{"formula": "Ca2ReO4", "sg": "I4/mmm", "xc": "WC", "remark": "doubtful: it includes the strain energy of another functional's geometry", "energy of formation [eV/atom]": -2.46}
{"formula": "TaW3Se8", "sg": "P-6m2", "case": "+1% uniaxial strain along [11-20]", "xc": "r2SCAN+D3(BJ)", "lattice constant c [Å]": 25.97, "density [g/cm³]": 8.969, "mean distance to the nearest neighbour [Å]": 2.542, "shortest distance from W to its first shell of neighbours [Å]": 2.535, "longest distance from W to its first shell of neighbours [Å]": 2.544, "mean transverse strain [%]": -0.186}
{"formula": "tetragonal Sr4Hf3O10", "sg": "I4/mmm", "case": "under 5 GPa pressure", "xc": "B3LYP", "computed smallest direct gap [eV]": 5.892}
{"formula": "DyCo3B2", "sg": "P6/mmm", "xc": "DFT-PBEsol", "spin polarisation near the Fermi level [%]": -68.27, "largest spin moment on one atom [μB]": 4.862}
{"formula": "orthorhombic V2MoO8", "sg": "Cmm2", "case": "ε_[100] = +0.75%, uniaxial", "xc": "DD-r2SCANH", "computed band gap [eV]": 2.23}
{"formula": "triclinic C6H11NO5", "sg": "P1", "case": "under 1 GPa pressure", "xc": "vdW-DF3-opt1", "volume [Å³/atom]": 7.5, "experiment": "C6H11NO5 (P1) at ambient pressure: volume 8.15 Å³/atom (150 K, diffraction)"}
{"formula": "hexagonal TlCuO2", "sg": "P6_3/mmc", "xc": "DFT-PBEsol", "volume [Å³/atom]": 15.3}
{"formula": "orthorhombic CuInTe2", "sg": "Pmn2_1", "xc": "PET-MAD-S 1.6 (machine-learned potential)", "energy of formation [eV/atom]": -0.32, "experiment": "CuInTe2 (I-42d): formation enthalpy -0.2775 eV/atom"}
{"formula": "tetragonal RbCO", "sg": "I4/mmm", "xc": "r2SCAN+rVV10", "energy of formation [eV/atom]": -0.98}
{"formula": "hexagonal VCo7", "sg": "P-6m2", "xc": "DFT-r2SCAN", "remark": "doubtful", "density of states within about 0.2 eV of the Fermi level [states/eV per atom]": 0.791, "spin polarisation near the Fermi level [%]": -62.42, "shear modulus (Hill average) [GPa]": 94.37, "Young's modulus (Hill average) [GPa]": 246.7, "elastic constant C11 [GPa]": 342.9, "elastic constant C12 [GPa]": 188.3}
{"formula": "monoclinic VSn2Se6", "sg": "C2/m", "case": "+3% [010] uniaxial strain, lateral dimensions fixed", "xc": "PBEsol+DMFT", "largest lasting moment of a d shell in the paramagnet [μB]": 1.345, "largest instantaneous moment of a d shell [μB]": 2.091, "mass enhancement of the quasiparticles": 2.174}
{"formula": "W3Sn", "sg": "Pm-3n", "xc": "DFT-PBEsol", "density of states within about 0.2 eV of the Fermi level [states/eV per atom]": 0.534}
{"formula": "cubic Rb3N", "sg": "Pm-3m", "xc": "DFT-PBEsol", "bulk modulus [GPa]": 9}
{"formula": "monoclinic ordered Ga0.625Al0.375As", "sg": "Cm", "case": "under 2 GPa pressure", "xc": "DFT-r2SCAN", "longest distance from As to its first shell of neighbours [Å]": 2.447, "change in volume [%]": -2.522}
{"formula": "tetragonal Sc2CdGa2", "sg": "P4/mbm", "xc": "DFT-r2SCAN", "density of states within about 0.2 eV of the Fermi level [states/eV per atom]": 0.589}
{"formula": "ordered SnSe0.5Te0.5", "case": "two-dimensional crystal, biaxially strained in plane by +1%", "xc": "DFT-HSE06", "mean distance to the nearest neighbour [Å]": 2.780, "height between the outermost atoms [Å]": 2.855, "shortest distance from Te to its first shell of neighbours [Å]": 2.899, "longest distance from Te to its first shell of neighbours [Å]": 3.409}
{"formula": "monoclinic CuGaTe2", "sg": "Pm", "case": "ε_biax = -1.6% in the (001) plane", "xc": "rev-vdW-DF2", "density of states within about 0.2 eV of the Fermi level [states/eV per atom]": 0.084, "energy relative to the unstrained cell [meV/atom]": 3.037, "mean in-plane stress, positive in tension [GPa]": -1.151}
{"formula": "trigonal Hf2Ni4ZnAl", "sg": "P-3m1", "xc": "optB88-vdW", "energy of formation [eV/atom]": -0.56}
{"formula": "tetragonal Li2MnCl4", "sg": "I-42m", "xc": "DFT (LDA)", "energy of formation [eV/atom]": -1.53}
{"formula": "triclinic Ni4Al5", "sg": "P-1", "xc": "DFT-PBEsol", "energy of formation [eV/atom]": -0.53}
{"formula": "trigonal Pb2CdBr6", "sg": "P-31m", "case": "-1.5% [11-20] uniaxial strain, lateral dimensions fixed", "xc": "LDA (VWN)", "computed band gap [eV]": 2.59}
{"formula": "trigonal ordered Ga0.875Al0.125Te0.25Se0.75", "sg": "P3m1", "xc": "AK13", "mean electron mass [m_e]": 0.61}
{"formula": "ZnPtSn", "sg": "F-43m", "xc": "MACE-MPA-0 (machine-learned potential)", "energy of formation [eV/atom]": -0.46}
{"formula": "Sc6PAs5", "sg": "C2/m", "xc": "BEEF-vdW", "density of states within about 0.4 eV of the Fermi level [states/eV per atom]": 0.145}
{"formula": "cubic CoPt7", "sg": "Fm-3m", "xc": "DFT-r2SCAN", "remark": "without LO-TO splitting", "top optical phonon [cm-1]": 206}
{"formula": "monoclinic ordered SnCd0.5Hg0.5Te2", "sg": "P2/m", "xc": "DFT-HSE06", "remark": "doubtful: it includes the strain energy of another functional's geometry", "energy of formation [eV/atom]": -0.23}
{"formula": "monoclinic ordered AlP0.4As0.4Sb0.2", "sg": "C2", "xc": "DFT-r2SCAN", "bulk modulus [GPa]": 77}
{"formula": "Li3Ag2Cu", "sg": "Amm2", "xc": "DFT-HSE06", "density of states within about 0.2 eV of the Fermi level [states/eV per atom]": 0.267}
{"formula": "MgZrSc5Sn", "sg": "Amm2", "xc": "DFT-PBEsol", "density of states within about 0.2 eV of the Fermi level [states/eV per atom]": 1.637}
{"formula": "Ti5Te4", "sg": "I4/m", "case": "+1.6% biaxial strain in the (100) plane, other dimensions held", "xc": "DFT-PBEsol", "density of states within about 0.2 eV of the Fermi level [states/eV per atom]": 0.771, "energy relative to the unstrained cell [meV/atom]": 4.840, "mean in-plane stress, positive in tension [GPa]": 2.493}
{"formula": "rhombohedral TaMoS2Se2", "sg": "R3m", "xc": "r2SCAN+D3(BJ)", "energy of formation [eV/atom]": -0.98}
{"formula": "tetragonal MnPdGa2", "sg": "P4/mmm", "xc": "DFT (LDA)", "remark": "not the ground state", "density of states within about 0.2 eV of the Fermi level [states/eV per atom]": 0.461, "mean Fermi velocity [10⁵ m/s]": 4.163, "spin polarisation near the Fermi level [%]": -35.93, "largest spin moment on one atom [μB]": 2.192}